formula	symmetry	case	method	remark	top optical phonon [cm-1]	lab value
TiZrTa2Ge2	I4mm	-	r2SCAN	without LO-TO splitting	259	-
PdSe2I6	P-1	under 4 GPa	PET-MAD-S 1.6+D3(BJ) (machine-learned potential)	without LO-TO splitting	245	-
K2ZnGeO4	I-4	constrained to the K2CdGeO4 lattice	r2SCAN+D3(BJ)	without LO-TO splitting	747	unstrained K2ZnGeO4 (Pca21): highest zone-centre phonon = 801.5 cm⁻¹ (powder, Raman)
VMoN	P4/nmm	constrained to the NbMoN lattice	PBEsol	without LO-TO splitting	629	-
AuCuHgGeS4	I-4	constrained to the AuCuHgSiS4 lattice	PBEsol	without LO-TO splitting	372	-
YAlO2S	P4mm	-	HISS	without LO-TO splitting	646	-
Nb2Ni	I4/mcm	-	PBEsol	without LO-TO splitting	318	-
ZrMoTe4	Pmmn	-	rVV10	without LO-TO splitting	227	-
AgPdH3	P63/mmc	-	HSE06	without LO-TO splitting	1440	-
MgTi2W	P4/mmm	-	N12	doubtful: the result may have an error that comes from the set-up or the analysis; without LO-TO splitting	364	-
Cd3Hg2S4Te	Imm2	(100) plane strained biaxially by +3%, remaining dimensions unchanged	PET-MAD-S 1.6 (machine-learned potential)	without LO-TO splitting	244	-
In5N2AsSb2	Cm	-	PBEsol	without LO-TO splitting	506	-